{"formula": "ScAg", "case": "(110) film, about 7 Å thick, with Zn for the outermost Sc", "xc": "DFT-PBE", "workfunction [eV]": 4.1}
{"formula": "MoTe2 (molybdenum telluride)", "case": "substitutional bismuth impurity at the molybdenum site in a sheet, 8.33% Bi", "xc": "DFT-PBEsol", "workfunction [eV]": 4.7}
{"formula": "YTiSi", "sg": "P4/nmm", "case": "(100) surface, 4.0 Å film", "xc": "DFT (r2SCAN)", "workfunction [eV]": 3.2}
{"formula": "TlPb", "sg": "R-3m", "case": "(11-20) surface, 10.3 Å film", "xc": "DFT (LDA)", "workfunction [eV]": 4.0}
{"formula": "orthorhombic Nb-Pt-Al compound NbPt2Al3", "sg": "Pmc21, #26", "case": "(110) surface, 7.4 Å film", "xc": "DFT-PBEsol", "workfunction [eV]": 4.6}
{"formula": "Fe-Co compound Fe2Co", "case": "film, in (010) orientation,, about 8 Å thick ({110} on the underlying cubic axes), with Ru for the outermost Fe", "xc": "DFT-PBEsol", "workfunction [eV]": 5.1}
{"formula": "monoclinic Ni-Al compound Ni2Al5", "sg": "C2/m, #12", "case": "(100) surface, 4.4 Å film", "xc": "DFT (LDA)", "workfunction [eV]": 4.3}
{"formula": "ZrSnTe4 (zirconium tin telluride)", "case": "neutral vacancy on the tellurium sublattice (next to 1 Sn and 2 Zr) in a sheet, 36-atom cell", "xc": "DFT-PBE", "remark": "doubtful", "workfunction [eV]": 5.1}
{"formula": "trigonal ZnPbNP", "sg": "P3m1, #156", "case": "(11-20) surface, 7.5 Å film", "xc": "PBE+D3(BJ)", "workfunction [eV]": 5.0}
{"formula": "orthorhombic AgPAsI", "sg": "Pmm2, #25", "case": "(110) surface, 11.0 Å film", "xc": "DFT-PBEsol", "remark": "doubtful: the cells may differ in a second way, such as a distortion that only some of them made, so their differences needn't come from the stated change", "workfunction [eV]": 4.8}
{"formula": "FeB-type TiSi", "sg": "Pnma, #62", "case": "(010) surface, 3.6 Å film", "xc": "DFT-PBEsol", "workfunction [eV]": 4.3}
{"formula": "tetragonal Li4RhH4 (lithium rhodium hydride)", "sg": "I4/m, #87", "case": "(001) surface, 8.0 Å film", "xc": "DFT-PBE", "workfunction [eV]": 3.0}
{"formula": "NiAs-type VP", "sg": "P63/mmc, #194", "case": "(10-10) surface, 10.7 Å film", "xc": "DFT-PBEsol", "workfunction [eV]": 4.8}
{"formula": "tetragonal TiWTe8 (titanium tungsten telluride)", "sg": "P422, #89", "case": "(100) surface, 19.3 Å film", "xc": "DFT-PBE", "workfunction [eV]": 4.7}
{"formula": "monoclinic Ni2PAsS2", "sg": "P21, #4", "case": "(001) surface, 11.3 Å film", "xc": "DFT-PBE", "workfunction [eV]": 4.9}
{"formula": "cubic PaSO", "sg": "F-43m, #216", "case": "(110) surface, 10.5 Å film", "xc": "optB86b-vdW", "remark": "doubtful: the cells may differ in a second way, such as a distortion that only some of them made, so their differences needn't come from the stated change", "workfunction [eV]": 3.7}
{"formula": "monoclinic ordered W0.5Mo0.5GeSi", "sg": "C2/m, #12", "case": "(100) surface, 8.1 Å film", "xc": "DFT-PBE", "workfunction [eV]": 4.5}
{"formula": "tetragonal ZrTi2N3 (zirconium titanium nitride)", "sg": "I4/mmm, #139", "case": "(110) surface, 8.7 Å film", "xc": "DFT-PBE", "workfunction [eV]": 2.2}
{"formula": "TiSTe", "case": "sheet, under +1% of biaxial strain in its plane", "xc": "DFT-PBE", "remark": "doubtful", "workfunction [eV]": 5.0}
{"formula": "CuSn4", "sg": "Ccce", "case": "(110) surface, 8.3 Å film", "xc": "MS2", "workfunction [eV]": 4.1}
{"formula": "HfSn2Te5Se", "case": "ultrathin sheet", "xc": "DFT-PBEsol", "remark": "doubtful", "workfunction [eV]": 5.3}
{"formula": "fluorite-type CoSi2", "sg": "Fm-3m, #225", "case": "(111) surface, 15.5 Å film", "xc": "DFT-PBEsol", "workfunction [eV]": 5.1, "expt.": "CoSi2 (Fm-3m): work function 4.62 eV (polycrystal)"}
{"formula": "cubic Ag", "sg": "Fm-3m, #225", "case": "(111) surface, 21.1 Å film", "xc": "DFT-PBE", "workfunction [eV]": 4.4, "expt.": "work function 4.72 eV (fcc, (111) face, photoelectric measurement)"}
{"formula": "tetragonal CsO2", "case": "(001) surface, 17.9 Å film", "xc": "PBE+D3(BJ)", "workfunction [eV]": 4.1}
{"formula": "Pt2GeSi", "sg": "Pmma", "case": "(100) surface, 7.5 Å film", "xc": "DFT (LDA)", "workfunction [eV]": 5.1}
{"formula": "hexagonal HfN (hafnium nitride)", "sg": "P63/mmc, #194", "case": "(10-10) surface, 8.1 Å film", "xc": "DFT-PBEsol", "workfunction [eV]": 3.8, "expt.": "HfN (Fm-3m): work function 3.7 eV"}
{"formula": "cubic Ti-Co compound TiCo", "sg": "Pm-3m, #221", "case": "(110) surface, 12.5 Å film", "xc": "DFT-PBEsol", "workfunction [eV]": 4.2}
{"formula": "CoPtCu", "sg": "P3m1", "case": "(11-20) surface, 4.0 Å film", "xc": "DFT-PBEsol", "workfunction [eV]": 5.0}
{"formula": "monoclinic VNbSe4 (vanadium niobium selenide)", "sg": "P21/c, #14", "case": "(001) surface, 8.6 Å film", "xc": "DFT-PBEsol", "workfunction [eV]": 5.0}
{"formula": "hexagonal Sr-Ag-Au-Bi compound Sr2AgAuBi2", "sg": "P-6m2, #187", "case": "(11-20) surface, 7.4 Å film", "xc": "DFT-PBE", "remark": "doubtful", "workfunction [eV]": 3.9}
{"formula": "MoP", "case": "(11-20) film, about 10 Å thick, with C for the outermost P", "xc": "DFT-PBE", "workfunction [eV]": 4.1}
{"formula": "alpha-WP2", "case": "(100) surface, 3.7 Å film", "xc": "DFT (r2SCAN)", "workfunction [eV]": 4.7}